{"compound": "CdZrN2", "space_group": "R-3m", "method": "HSE06", "me* [m_0]": 0.77}
{"compound": "tetragonal Ga2SiTe", "space_group": "I-42d", "method": "PBEsol", "remark": "doubtful", "εs": 17}
{"compound": "tetragonal Bi2O2BrI", "space_group": "P4mm", "lab value": "Bi2O2BrI (alloy, P4/nmm): band gap 1.86 eV (optical absorption edge)", "method": "rev-vdW-DF2", "calculated bandgap [eV]": 1.5}
{"compound": "trigonal LaSc2NS2", "space_group": "P-3m1", "method": "HSE06", "B0 [GPa]": 118}
{"compound": "ReSeS", "space_group": "P2/m", "method": "r2SCAN+rVV10", "remark": "without LO-TO splitting", "highest Γ-point phonon frequency [cm-1]": 436}
{"compound": "tetragonal K2InGaS4", "space_group": "I-4", "method": "HSE06", "enthalpy of formation [eV atom⁻¹]": -1.1}
{"compound": "rhombohedral SrNiCu2", "space_group": "R3m", "method": "PBEsol", "B0 [GPa]": 69}
{"compound": "GaAlB2P4", "space_group": "Amm2", "method": "PBEsol", "enthalpy of formation [eV atom⁻¹]": -0.2}
{"compound": "RuRhAl2", "space_group": "Fm-3m", "method": "r²SCAN", "DOS within ~0.2 eV of EF [states/eV per atom]": 0.260, "Fermi velocity averaged over the Fermi surface [10⁵ m/s]": 8.925, "isotropically averaged Drude plasma energy [eV]": 6.476, "ρ × λ (directional average) [10⁻¹⁶ Ω m²]": 10.90}
{"compound": "monoclinic Ca2ZrSnN4", "space_group": "P2/m", "system": "at p = 4 GPa", "method": "r²SCAN", "remark": "without LO-TO splitting", "highest Γ-point phonon frequency [cm-1]": 638}
{"compound": "Mg2Y3Al", "space_group": "P-3m1", "method": "PBEsol", "enthalpy of formation [eV atom⁻¹]": -0.2}
{"compound": "monoclinic SnSeTe", "space_group": "C2/m", "system": "lattice parameters set to PtSeTe values", "method": "PBEsol", "remark": "without LO-TO splitting", "highest Γ-point phonon frequency [cm-1]": 215}
{"compound": "rhombohedral Ba2AuN", "space_group": "R3m", "method": "PET-OMAD-S (machine-learned potential)", "volume per atom [A^3/atom]": 27}
{"compound": "orthorhombic ZrRhPtAu", "space_group": "Pmmm", "method": "HSE06", "calculated bandgap [eV]": 0.0}
{"compound": "hexagonal TiAuAl", "space_group": "P-6m2", "method": "PBEsol+DMFT", "long-time d-shell moment in the paramagnet (maximum over sites) [Bohr magnetons]": 0.369, "largest instantaneous d-shell magnetic moment [Bohr magnetons]": 1.694, "quasi-particle mass in units of the bare band mass": 1.328}
{"compound": "rhombohedral AlRhF6", "space_group": "R-3", "method": "PBEsol", "enthalpy of formation [eV atom⁻¹]": -2.5}